Computed values

Q: What does DFT-r2SCAN give for tetragonal LiMg3Zr4N8 [P-4m2, No. 115]?
A: The maximum magnetic moment on an individual atom is 0.23 μB, the μ_0M is 0.05 T, the magnitude of the spin polarisation P at the Fermi energy is 55 % and the magnetic energy difference ΔE = E_other − E_FM (lowest-energy other order) is 6 meV per magnetic atom.

Q: What does DFT-r2SCAN give for Ti7V2PbSnC8 [P3m1] (remark: the magnetic order is undecided)?
A: The maximum magnetic moment on an individual atom is 0.10 μB, the μ_0M is 0.02 T, the magnitude of the spin polarisation P at the Fermi energy is 31 % and the magnetic energy difference ΔE = E_other − E_FM (lowest-energy other order) is 3 meV per magnetic atom.

Q: What does DFT-r2SCAN give for monoclinic Al38VN39 [Cm, No. 8] (remark: the magnetic order is undecided)?
A: The maximum magnetic moment on an individual atom is 1.46 μB, the μ_0M is 0.03 T and the magnetic energy difference ΔE = E_other − E_FM (lowest-energy other order) is 0.0 meV per magnetic atom.

Q: What does DFT-r2SCAN give for hexagonal Mo3Co2Si3 [P63/mcm, No. 193]?
A: The maximum magnetic moment on an individual atom is 1.11 μB, the μ_0M is 0.21 T, the magnitude of the spin polarisation P at the Fermi energy is 38 % and the magnetic energy difference ΔE = E_other − E_FM (lowest-energy other order) is 11 meV per magnetic atom.

Task: estimate the r2SCAN+U result for triclinic Ba3PdV4(PO4)8 [P1, No. 1] (remark: the magnetic order is undecided).
Answer: maximum magnetic moment on an individual atom 0.84 μB, μ_0M 0.07 T and magnetic energy difference ΔE = E_other − E_FM (lowest-energy other order) 0.0 meV per magnetic atom

Task: estimate the r2SCAN+rVV10 result for orthorhombic Gd3NSe3 [Pnma, No. 62] (remark: the magnetic order is undecided).
Answer: maximum magnetic moment on an individual atom 6.88 μB, μ_0M 0.50 T and magnetic energy difference ΔE = E_other − E_FM (lowest-energy other order) -3 meV per magnetic atom

When CuV2O6 (triclinic, P-1) is measured, the ordered moment is 0.7 μB (for Cu, 0 K, powder neutron diffraction with NMR extrapolation).
Q: What does r2SCAN+U+rVV10 give for orthorhombic copper(II) metavanadate [Pbcn, No. 60] (remark: the magnetic order is undecided)?
A: The maximum magnetic moment on an individual atom is 0.73 μB, the μ_0M is 0.00 T and the magnetic energy difference ΔE = E_other − E_FM (lowest-energy other order) is 0.0 meV per magnetic atom.

Q: What does r2SCAN+U give for monoclinic Ba2Sr2Ni8V7MoO32 [C2, No. 5]?
A: The maximum magnetic moment on an individual atom is 1.68 μB, the μ_0M is 0.00 T and the magnetic energy difference ΔE = E_other − E_FM (lowest-energy other order) is -7 meV per magnetic atom.

Q: What does DFT-r2SCAN give for rhombohedral Rh4Pd2Pt [R-3m, No. 166] (remark: the magnetic order is undecided)?
A: The maximum magnetic moment on an individual atom is 0.37 μB, the μ_0M is 0.00 T, the magnitude of the spin polarisation P at the Fermi energy is 0.00 % and the magnetic energy difference ΔE = E_other − E_FM (lowest-energy other order) is 0.0 meV per magnetic atom.

Task: estimate the DFT-r2SCAN result for tetragonal RbKLi2Mn4As4 [P4/nmm, No. 129].
Answer: maximum magnetic moment on an individual atom 4.06 μB, μ_0M 0.00 T and magnetic energy difference ΔE = E_other − E_FM (lowest-energy other order) -388 meV per magnetic atom

Task: estimate the r2SCAN+U+rVV10 result for NaCo3O6 [C2/m].
Answer: maximum magnetic moment on an individual atom 1.03 μB and μ_0M 0.00 T

Q: What does DFT-r2SCAN give for Na26Li2Mg24RhBi25 [P2] (remark: the magnetic order is undecided)?
A: The maximum magnetic moment on an individual atom is 0.78 μB, the μ_0M is 0.01 T, the magnitude of the spin polarisation P at the Fermi energy is 0.00 % and the magnetic energy difference ΔE = E_other − E_FM (lowest-energy other order) is 0.0 meV per magnetic atom.

Task: estimate the DFT-r2SCAN result for TaW30N48 [P-31m].
Answer: maximum magnetic moment on an individual atom 0.13 μB, μ_0M 0.03 T, magnitude of the spin polarisation P at the Fermi energy 16 % and magnetic energy difference ΔE = E_other − E_FM (lowest-energy other order) 6 meV per magnetic atom

Q: What does DFT-r2SCAN give for Ni5Rh2Ga [P4/mmm]?
A: The maximum magnetic moment on an individual atom is 0.95 μB, the μ_0M is 0.59 T, the magnitude of the spin polarisation P at the Fermi energy is 45 % and the magnetic energy difference ΔE = E_other − E_FM (lowest-energy other order) is 18 meV per magnetic atom.

Q: What does DFT-r2SCAN give for tetragonal CaLaN3 [P4/nmm, No. 129]?
A: The maximum magnetic moment on an individual atom is 0.29 μB, the μ_0M is 0.00 T and the magnetic energy difference ΔE = E_other − E_FM (lowest-energy other order) is -60 meV per magnetic atom.

Task: estimate the DFT-r2SCAN result for rhombohedral La4Ni3Ir [R-3m, No. 166].
Answer: maximum magnetic moment on an individual atom 0.08 μB, μ_0M 0.00 T, magnitude of the spin polarisation P at the Fermi energy 0.00 % and magnetic energy difference ΔE = E_other − E_FM (lowest-energy other order) -7 meV per magnetic atom

As measured, CoPd (alloy, Fm-3m) has a saturation moment per atom of 1.165 μB (magnetic induction). As measured, CoPd (phase not stated) has an ordered moment of 2 μB (for Co, neutron diffraction).
Q: What does DFT-r2SCAN give for orthorhombic CoPd [Cmcm, No. 63]?
A: The maximum magnetic moment on an individual atom is 2.20 μB, the μ_0M is 1.06 T, the magnitude of the spin polarisation P at the Fermi energy is 60 % and the magnetic energy difference ΔE = E_other − E_FM (lowest-energy other order) is 57 meV per magnetic atom.

Task: estimate the r2SCAN+U result for triclinic MnSiAs2O6 [P-1, No. 2].
Answer: maximum magnetic moment on an individual atom 4.07 μB, μ_0M 0.00 T and magnetic energy difference ΔE = E_other − E_FM (lowest-energy other order) -51 meV per magnetic atom

Task: estimate the DFT-r2SCAN result for CsLiMnAs2 [I-4m2].
Answer: maximum magnetic moment on an individual atom 3.64 μB, μ_0M 0.26 T, magnitude of the spin polarisation P at the Fermi energy 100 % and magnetic energy difference ΔE = E_other − E_FM (lowest-energy other order) 5.4 meV per magnetic atom

Task: estimate the DFT-r2SCAN result for Ca7Mn16ZnAs16 [Cm].
Answer: maximum magnetic moment on an individual atom 4.09 μB, μ_0M 0.00 T and magnetic energy difference ΔE = E_other − E_FM (lowest-energy other order) -320 meV per magnetic atom

Task: estimate the DFT-r2SCAN result for triclinic LuSc22MoSe24S24 [P1, No. 1] (remark: the magnetic order is undecided).
Answer: maximum magnetic moment on an individual atom 1.92 μB, μ_0M 0.02 T and magnetic energy difference ΔE = E_other − E_FM (lowest-energy other order) 0.0 meV per magnetic atom

Task: estimate the r2SCAN+U result for trigonal NiTc2O8 [P-3, No. 147] (remark: the magnetic order is undecided).
Answer: maximum magnetic moment on an individual atom 1.70 μB, μ_0M 0.14 T and magnetic energy difference ΔE = E_other − E_FM (lowest-energy other order) 0.0 meV per magnetic atom

Task: estimate the DFT-r2SCAN result for Ta3Fe2Ru2 [I4/mmm] (remark: the magnetic order is undecided).
Answer: maximum magnetic moment on an individual atom 2.34 μB, μ_0M 0.41 T, magnitude of the spin polarisation P at the Fermi energy 27 % and magnetic energy difference ΔE = E_other − E_FM (lowest-energy other order) 2 meV per magnetic atom

Q: What does DFT-r2SCAN give for tetragonal BaTi2AlO [P4/nmm, No. 129] (remark: the magnetic order is undecided)?
A: The maximum magnetic moment on an individual atom is 1.06 μB, the μ_0M is 0.00 T, the magnitude of the spin polarisation P at the Fermi energy is 0.00 % and the magnetic energy difference ΔE = E_other − E_FM (lowest-energy other order) is -1 meV per magnetic atom.